Compound & Space group & Case & Functional & Remark & Result & experimental value \\
\hline
graphite (C) & P6$_{3}$/mmc & B on a lattice site (site 1 of 2), 1 in 36 & rev-vdW-DF2 & - & ΔE$_{sub}$ 1.08 eV & - \\
orthorhombic ordered LiGaTe$_{0.5}$Se$_{1.5}$ & Fmm2 & - & DFT-PBEsol & - & Hill shear modulus 15.23 GPa; E$_{Hill}$ 40.44 GPa; frequency of the highest optical mode at Γ in the computed cell 370.9 cm-1; ΔH$_{mix}$ relative to LiGaSe$_{2}$ (P$\bar{4}$m2) and LiGaTe$_{2}$ (P$\bar{4}$m2) 6.936 meV atom⁻¹; Voigt-Reuss-Hill Poisson ratio ν$_{VRH}$ 0.328; longitudinal wave velocity of the polycrystalline aggregate 3.671 km s⁻¹ & - \\
D019 Mg$_{3}$Al & - & - & DFT (LDA) & - & volume 19.8 A^3/atom & - \\
Cd2SSe & P3m1 & - & PET-MAD-S 1.6 (machine-learned potential) & - & enthalpy of formation -0.79 eV atom⁻¹ & - \\
wurtzite ZnTe & P63mc & - & DFT-PBE & - & computed smallest valence-to-conduction band gap at the same k-point 1.326 eV & ZnTe (P63mc): band gap 2.3 eV (nanostructure, micro-photoluminescence of single nanowires at room temperature) \\
monoclinic Ga$_{2}$O$_{3}$ & - & (100) face, 17.9 Å film & DFT (LDA) & - & ionization potential (IP) 7.36 eV & - \\
L12-ordered Fe$_{3}$Pt & - & - & MACE-MPA-0 (machine-learned potential) & - & volume 13.1 A^3/atom & volume 12.97 Å³/atom (diffraction) \\
shandite Co$_{3}$InSnS$_{2}$ & - & neutral S on the In site, 28-atom cell & DFT-PBEsol & - & avg. 1NN radial relaxation around the defect (+ outward, − inward) -0.327 Å; displacement d$_{max}$ of the most displaced host atom 0.363 Å & - \\
trigonal MoTaS$_{2}$Se$_{2}$ & P3m1 & neutral S on the Ta site, 24-atom cell, from the pure elements & MACE-MPA-0 (machine-learned potential) & doubtful: it includes the strain energy of another functional's geometry & formation energy E$_{f}$ 4.83 eV & - \\
rhombohedral KBe$_{2}$BO$_{3}$F$_{2}$ & R32 & neutral Be-site vacancy, 36-atom cell, from the pure elements & DFT-PBE & doubtful: it includes the strain energy of another functional's geometry & formation energy E$_{f}$ 9.79 eV & - \\
VN & P63/mmc & - & DFT-PBE & - & electronic density of states near the Fermi level (within about 0.2 eV) 0.503 states/eV per atom; average Fermi velocity 2.653 10⁵ m/s & - \\
tetragonal ordered Hf$_{0.75}$Zr$_{0.25}$O$_{2}$ & I$\bar{4}$2m & neutral interstitial Zr, 24-atom cell, from the pure elements & BLYP & - & formation energy E$_{f}$ 3.70 eV & - \\
TiO2 & C2221 & H substituting for O (site 3 of 3), 1 in 24 & DFT-PBE & - & unit-cell edge length a 5.962 Å; cell length b 10.22 Å; c 9.702 Å; doped-site bond distance d$_{avg}$, averaged over the 2 nearest neighbours 1.824 Å; relative change in volume per atom -0.004 % & - \\
PtSeTe & P3m1 & Sb substituting for Pt, 11.1% Sb & DFT-PBEsol & - & electronic density of states near the Fermi level (within about 0.4 eV) 0.349 states/eV per atom & - \\
trigonal Ge$_{7}$Si$_{5}$ & P3m1 & Al-for-Si substitution (site 2 of 5), 1 in 15 & GFN1-xTB (tight binding) & - & computed max. energy gap near E$_{F}$ 0.206 eV; computed energy gap between occupied and unoccupied states 0.000 eV & - \\
beta-brass (CuZn) & Pm$\bar{3}$m & - & DFT-PBEsol & - & unit-cell edge length a 2.906 Å; crystallographic density D$_{x}$ 8.722 g/cm³; mean nearest-neighbor separation 2.517 Å; minimum nearest-neighbour distance 2.517 Å & a = 2.94 Å (β-brass, CsCl type, 298 K), density 8.32 g/cm³ (zhanghengite, calculated from X-ray cell) \\